{"compound": "hexagonal Mg3BaSe4", "space_group": "No. 194", "method": "r²SCAN", "lattice constant a [Å]": 4.038, "lattice constant c [Å]": 26.99, "density [g/cm³]": 4.584, "mean distance to the nearest neighbour [Å]": 2.828}
{"compound": "rhombohedral BaB2HfO6", "space_group": "No. 148", "method": "r²SCAN", "lattice constant a [Å]": 5.164, "lattice constant c [Å]": 16.91, "density [g/cm³]": 5.529, "mean distance to the nearest neighbour [Å]": 1.584}
{"compound": "tetragonal AlMoTi2", "space_group": "No. 123", "method": "r²SCAN", "lattice constant a [Å]": 3.248, "lattice constant c [Å]": 6.084, "density [g/cm³]": 5.658, "mean distance to the nearest neighbour [Å]": 2.730}
{"compound": "tetragonal GaNaSe2", "space_group": "No. 122", "method": "PBEsol", "lattice constant a [Å]": 6.653, "lattice constant c [Å]": 9.422, "density [g/cm³]": 3.992, "mean distance to the nearest neighbour [Å]": 2.527}
{"compound": "orthorhombic ordered HgS0.75Se0.25", "space_group": "No. 31", "method": "r²SCAN", "lattice constant a [Å]": 8.473, "lattice constant b [Å]": 7.338, "lattice constant c [Å]": 6.922, "density [g/cm³]": 7.543, "mean distance to the nearest neighbour [Å]": 2.578, "mean distance from Se to its 4 nearest neighbours [Å]": 2.672}
{"compound": "trigonal ScAcTeO6", "space_group": "No. 149", "method": "r²SCAN", "lattice constant a [Å]": 5.372, "lattice constant c [Å]": 5.313, "density [g/cm³]": 6.198, "mean distance to the nearest neighbour [Å]": 2.019}
{"compound": "cinnabar-phase cadmium telluride", "system": "+0.5% uniaxial strain along [1-100]", "method": "r²SCAN", "lattice constant a [Å]": 4.577, "lattice constant c [Å]": 10.45, "density [g/cm³]": 6.326, "mean distance to the nearest neighbour [Å]": 2.871, "shortest distance from Cd to its first shell of neighbours [Å]": 2.870, "longest distance from Cd to its first shell of neighbours [Å]": 2.875, "lab value": "unstrained CdTe (zinc blende, F-43m): density = 5.8 g/cm³"}
{"compound": "orthorhombic Zn2PdCa2", "space_group": "No. 71", "method": "r²SCAN", "lattice constant a [Å]": 4.631, "lattice constant b [Å]": 5.031, "lattice constant c [Å]": 9.354, "density [g/cm³]": 4.836, "mean distance to the nearest neighbour [Å]": 2.759}
{"compound": "tetragonal InRhIrTi", "space_group": "No. 119", "system": "-1% biaxial strain in the (001) plane", "method": "r²SCAN", "lattice constant a [Å]": 4.177, "lattice constant c [Å]": 7.079, "density [g/cm³]": 12.31, "mean distance to the nearest neighbour [Å]": 2.738, "shortest distance from Ti to its first shell of neighbours [Å]": 2.738, "longest distance from Ti to its first shell of neighbours [Å]": 2.954}
{"compound": "tetragonal Mn2SrSb2", "space_group": "No. 139", "system": "at 0.5 GPa", "method": "r²SCAN", "lattice constant a [Å]": 4.317, "lattice constant c [Å]": 14.07, "density [g/cm³]": 5.587, "mean distance to the nearest neighbour [Å]": 2.898, "mean distance from the Sb site to its 4 nearest neighbours [Å]": 2.731}
{"compound": "monoclinic C2F6S", "space_group": "No. 11", "system": "at 4 GPa", "method": "r2SCAN+D3(BJ)", "lattice constant a [Å]": 5.208, "lattice constant b [Å]": 6.739, "lattice constant c [Å]": 5.889, "density [g/cm³]": 2.801, "mean distance to the nearest neighbour [Å]": 1.436, "shortest distance from F to its first shell of neighbours [Å]": 1.345}
{"compound": "Cs4IrO4", "space_group": "C2/m", "method": "r²SCAN", "lattice constant a [Å]": 10.44, "lattice constant b [Å]": 6.726, "lattice constant c [Å]": 6.739, "density [g/cm³]": 5.853, "mean distance to the nearest neighbour [Å]": 2.393, "β of the conventional cell [°]": 109.1, "lab value": "b = 6.716, c = 6.604 Å (single crystal, X-ray diffraction, on the paper's own axes)"}
{"compound": "AlBN2", "space_group": "R3m", "system": "at 6 GPa", "method": "r²SCAN", "lattice constant a [Å]": 2.829, "lattice constant c [Å]": 13.89, "density [g/cm³]": 3.405, "mean distance to the nearest neighbour [Å]": 1.633, "shortest distance from Al to its first shell of neighbours [Å]": 1.789, "longest distance from Al to its first shell of neighbours [Å]": 1.859}
{"compound": "orthorhombic Ga2STe2", "space_group": "No. 44", "method": "r²SCAN", "lattice constant a [Å]": 4.139, "lattice constant b [Å]": 12.02, "lattice constant c [Å]": 5.881, "density [g/cm³]": 4.845, "mean distance to the nearest neighbour [Å]": 2.395, "shortest distance from Te to its first shell of neighbours [Å]": 2.644}
{"compound": "CdHgSSe", "space_group": "P3m1", "method": "r²SCAN", "lattice constant a [Å]": 4.266, "lattice constant c [Å]": 20.89, "density [g/cm³]": 6.417, "mean distance to the nearest neighbour [Å]": 2.592}
{"compound": "alpha-germanium monosulfide", "system": "-0.8% uniaxial strain along [001]", "method": "r2SCAN+rVV10", "lattice constant a [Å]": 10.58, "lattice constant b [Å]": 3.617, "lattice constant c [Å]": 4.385, "density [g/cm³]": 4.143, "mean distance to the nearest neighbour [Å]": 2.426, "shortest distance from S to its first shell of neighbours [Å]": 2.426, "lab value": "GeS (Pnma): a = 10.47, b = 3.641, c = 4.297 Å (diffraction, on the paper's own axes); unstrained GeS (orthorhombic, B16 type, Pnma): density = 4.2 g/cm³"}
{"compound": "A15 IrMo3", "method": "r²SCAN", "lattice constant a [Å]": 4.974, "density [g/cm³]": 12.96, "mean distance to the nearest neighbour [Å]": 2.560, "mean distance from Ir to its 12 nearest neighbours [Å]": 2.781, "lab value": "a = 4.968 Å (A15)"}
{"compound": "tetragonal AlGa3Ca", "space_group": "No. 107", "system": "at 2 GPa", "method": "r²SCAN", "lattice constant a [Å]": 4.295, "lattice constant c [Å]": 10.62, "density [g/cm³]": 4.683, "mean distance to the nearest neighbour [Å]": 2.660}
{"compound": "Ag4TiSe4", "space_group": "I-42m", "method": "PBEsol", "lattice constant a [Å]": 6.079, "lattice constant c [Å]": 11.61, "density [g/cm³]": 6.156, "mean distance to the nearest neighbour [Å]": 2.516}
{"compound": "orthorhombic cesium lead bromide", "method": "r²SCAN", "lattice constant a [Å]": 9.850, "lattice constant b [Å]": 4.611, "lattice constant c [Å]": 16.94, "density [g/cm³]": 5.005, "mean distance to the nearest neighbour [Å]": 3.116, "shortest distance from Pb to its first shell of neighbours [Å]": 2.864, "lab value": "a = 5.874 Å (perovskite, on the paper's own axes), density = 4.87 g/cm³ (orthorhombic, 300 K)"}
{"compound": "bcc tantalum", "method": "r²SCAN", "lattice constant a [Å]": 3.305, "density [g/cm³]": 16.65, "mean distance to the nearest neighbour [Å]": 2.862, "mean distance from Ta to its 8 nearest neighbours [Å]": 2.862, "lab value": "a = 3.3 Å (bcc, 298 K), density = 16.67 g/cm³ (293 K, X-ray)"}
{"compound": "trigonal W2InCsO8", "space_group": "No. 164", "method": "r²SCAN", "lattice constant a [Å]": 5.901, "lattice constant c [Å]": 8.116, "density [g/cm³]": 5.044, "mean distance to the nearest neighbour [Å]": 1.922}
{"compound": "MoPd3", "space_group": "R-3m", "method": "r²SCAN", "lattice constant a [Å]": 2.765, "lattice constant c [Å]": 27.17, "density [g/cm³]": 11.50, "mean distance to the nearest neighbour [Å]": 2.738, "shortest distance from Pd to its first shell of neighbours [Å]": 2.729, "longest distance from Pd to its first shell of neighbours [Å]": 2.812}
{"compound": "gamma-germanium selenide", "method": "r2SCAN+rVV10", "lattice constant a [Å]": 3.753, "lattice constant c [Å]": 15.55, "density [g/cm³]": 5.308, "mean distance to the nearest neighbour [Å]": 2.547, "lab value": "GeSe (P63mc): a = 3.73 Å (nanostructure, electron diffraction and STEM); GeSe (orthorhombic, Pnma): density = 5.52 g/cm³"}